First-principles data

gallium nitride (GaN) (P6_3/mmc), under 1.5 GPa pressure by rVV10 => volume 15.2 A^3/atom [experimental value: GaN (P63mc) at ambient pressure: volume 11.52 Å³/atom (diffraction)]